{"formula": "Ba1 I1 O2 Tl1", "sg": "No. 63", "xc": "HSE06 hybrid DFT", "theoretical direct band gap [eV]": 2.43, "mass per unit volume [g/cm³]": 6.16}
{"formula": "matlockite-type BaIF", "xc": "HSEsol", "theoretical direct band gap [eV]": 4.80, "mass per unit volume [g/cm³]": 5.60, "expt.": "BaIF (P4/nmm): density = 5.45 g/cm³ (Eu-doped)"}
{"formula": "B1 Be1 Li1 O3", "sg": "No. 174", "xc": "HSE06 hybrid DFT", "theoretical direct band gap [eV]": 6.51}
{"formula": "As2 Cd1 Na2 Ra1", "sg": "No. 26", "xc": "HSE06 hybrid DFT", "theoretical direct band gap [eV]": 0.38}
{"formula": "Ge1 I2 Y2", "sg": "No. 166", "xc": "HSE06 hybrid DFT", "theoretical direct band gap [eV]": 0.99}
{"formula": "spinel ZnAl2S4", "xc": "DFT (PBEsol)", "theoretical direct band gap [eV]": 2.40}
{"formula": "I4 Nb1", "sg": "No. 12", "xc": "HSE06 hybrid DFT", "theoretical direct band gap [eV]": 0.99}
{"formula": "Ag2 F6 Fe1 Li1", "sg": "No. 225", "xc": "r²SCAN+U", "theoretical direct band gap [eV]": 2.76}
{"formula": "Mg2 S1 Se1", "sg": "No. 166", "xc": "HSE06 hybrid DFT", "theoretical direct band gap [eV]": 3.73}
{"formula": "Br1 Hg1 I1", "sg": "No. 33", "xc": "HSE06 hybrid DFT", "theoretical direct band gap [eV]": 2.62, "expt.": "Br1 Hg1 I1 (alloy, Cmc21): band gap = 2.7 eV (approximate absorption edge from UV-vis diffuse reflectance)"}
{"formula": "Ba1 I2 O6", "sg": "No. 147", "xc": "HSE06 hybrid DFT", "theoretical direct band gap [eV]": 5.77}
{"formula": "La2 Ni1 O6 Ti1", "sg": "No. 14", "xc": "DFT (PBE)", "theoretical direct band gap [eV]": 1.65}
{"formula": "Lu6 O11 Sr2", "sg": "No. 43", "xc": "HSE06 hybrid DFT", "theoretical direct band gap [eV]": 4.95, "mass per unit volume [g/cm³]": 8.83, "formation energy with respect to competing phases [meV/atom]": 64}
{"formula": "Mn1 O4 S1", "sg": "No. 31", "xc": "HSE06 hybrid DFT", "theoretical direct band gap [eV]": 6.37, "mass per unit volume [g/cm³]": 3.56, "expt.": "Mn1 O4 S1 (α, Cmcm): density = 3.47 g/cm³ (X-ray density, from lattice constants)"}
{"formula": "Br1 O2 S1 Tl1", "sg": "No. 59", "xc": "HSE06 hybrid DFT", "theoretical direct band gap [eV]": 2.68}
{"formula": "Br2 Cl1 Sb1", "sg": "No. 62", "xc": "r²SCAN+rVV10", "theoretical direct band gap [eV]": 3.51}